How well do first-principles methods describe β-Si3N4?

Bulk modulus. Calculations give 191.9 GPa with CHGNet 0.3.0 (machine-learned potential), 239.7 GPa with PET-OMat-S+D3(BJ) (machine-learned potential), 242.2 GPa with PBEsol, 315.2 GPa with non-SCC DFTB (tight binding), 233.7 GPa with PBE, 257 GPa with HSE06, 236.9 GPa with PET-MAD-S 1.6 (machine-learned potential), 231.1 GPa with PET-OMat-S (machine-learned potential), 236.2 GPa with PET-OMAD-S (machine-learned potential), 255 GPa with r2SCAN and 257 GPa with r²SCAN+rVV10. Measurements give 270 GPa (equation of state), 234 GPa (β, ceramic, hot-pressed, textured), 220 GPa (β, ceramic, isotropic polycrystal) and 236 GPa (β).

Lattice constant c. Calculations give 2.898 Å with LDA, 2.911 Å with PBEsol, 2.926 Å with PBE, 2.903 Å with HSE06 and 2.905 Å with r2SCAN. Experiment gives 2.911 Å (β (hP14)).

C11. Calculations give 395 GPa with PET-OMAD-S (machine-learned potential), 399.9 GPa with PET-OMat-S (machine-learned potential), 407.5 GPa with PBEsol, 315.2 GPa with CHGNet 0.3.0 (machine-learned potential), 438 GPa with r2SCAN, 408.4 GPa with PET-OMat-S+D3(BJ) (machine-learned potential), 457.5 GPa with non-SCC DFTB (tight binding), 401.2 GPa with PBE and 402.4 GPa with PET-MAD-S 1.6 (machine-learned potential). In the lab it is 433 GPa (single crystal, Brillouin scattering) and 438 GPa (β, gas-pressure sintered polycrystal, single-crystal constants derived from X-ray elastic constants via Kröner model, X-ray diffraction).